DFT results

In2Al2PAs3 (Pmm2)
functional: PET-OMat-S (machine-learned potential)
volume: 25.6 Å³ per atom

Cd2V2O7 (No. 12)
functional: DFT (PBEsol)
volume: 14.0 Å³ per atom
expt.: Cd2V2O7 (P-1): volume 12.79 Å³/atom (296 K, diffraction)

ordered Si0.375Ge0.625 (No. 215)
functional: GFN1-xTB (tight binding)
volume: 23.4 Å³ per atom

Ir3Ru (Imm2)
functional: DFT (PBEsol)
volume: 13.9 Å³ per atom

half-Heusler ScAuSn (F-43m)
functional: r²SCAN+rVV10
volume: 22.2 Å³ per atom
expt.: volume 22.04 Å³/atom (diffraction)

Ag2CdNI (No. 123)
functional: PET-OMAD-S (machine-learned potential)
volume: 19.0 Å³ per atom

Cd3SSeTe (No. 8)
functional: Stillinger-Weber (force field)
volume: 28.6 Å³ per atom

Zr2PtNi (No. 38)
functional: PET-OMat-S (machine-learned potential)
volume: 18.1 Å³ per atom

TiO2 (Pnma)
functional: DFT (PBEsol)
volume: 16.6 Å³ per atom
expt.: TiO2 (P42/mnm): volume 10.41 Å³/atom (diffraction)

Sr2HfZrO6 (No. 53)
functional: MACE-MPA-0 (machine-learned potential)
volume: 14.2 Å³ per atom

Cd3F2Cl4 (No. 139)
functional: PET-MAD-S 1.6 (machine-learned potential)
volume: 27.3 Å³ per atom

CaGe2 (No. 164)
functional: PET-OMAD-S (machine-learned potential)
volume: 22.5 Å³ per atom

FeSi-type RuGe
functional: DFT (PBEsol)
volume: 14.1 Å³ per atom

Ga6N2As3Sb (No. 8)
functional: DFT (PBE)
volume: 20.0 Å³ per atom

cubic BaTiO3 (No. 221)
functional: DFT (r2SCAN)
volume: 12.9 Å³ per atom
expt.: volume 13.61 Å³/atom (diffraction)

MoB4 (No. 71)
functional: PET-OMat-S (machine-learned potential)
volume: 8.6 Å³ per atom

CaInSb (No. 160)
functional: DFT (PBEsol)
volume: 30.5 Å³ per atom

CuZnSSe (No. 156)
functional: PET-OMat-S (machine-learned potential)
volume: 20.5 Å³ per atom

BaSrZr2O6 (P4/mmm)
functional: SevenNet-0 (machine-learned potential)
volume: 15.1 Å³ per atom

tetragonal LaVO4 (No. 141)
functional: DFT (r2SCAN)
volume: 15.2 Å³ per atom
expt.: LaVO4 (P21/c): volume 13.90 Å³/atom (293 K, diffraction)

Mg2CdHg2S2Te3 (No. 8)
functional: DFT-LDA
volume: 28.6 Å³ per atom

Al3Nb3N8 (Pm)
functional: rev-vdW-DF2
volume: 13.5 Å³ per atom

AgCu2Al3 (No. 10)
functional: DFT (r2SCAN)
volume: 14.3 Å³ per atom

ZrSn3O8 (No. 121)
functional: DFT (PBE)
volume: 11.9 Å³ per atom

M-YTaO4 (C2/c)
functional: DFT (PBEsol)
volume: 12.1 Å³ per atom
expt.: YTaO4 (P2/c): volume 12.21 Å³/atom (diffraction)

SiSn (C2/m)
functional: DFT (PBE)
volume: 28.2 Å³ per atom

Cd2Hg3SeTe4 (No. 44)
functional: DFT (PBEsol)
volume: 33.3 Å³ per atom

Cd4SnSiO8 (P2/m)
functional: SevenNet-l3i5 (machine-learned potential)
volume: 12.3 Å³ per atom

B-Ta2O5 (No. 15)
functional: MACE-MPA-0 (machine-learned potential)
volume: 12.4 Å³ per atom
expt.: Ta2O5 (Pmmm): volume 12.73 Å³/atom (diffraction)

Ru4Cu3Al3 (No. 12)
functional: PET-OMat-S (machine-learned potential)
volume: 13.2 Å³ per atom

SiC3 (C2)
functional: GFN1-xTB (tight binding)
volume: 8.0 Å³ per atom

Ag2TaNbO6 (No. 146)
functional: WC
volume: 12.0 Å³ per atom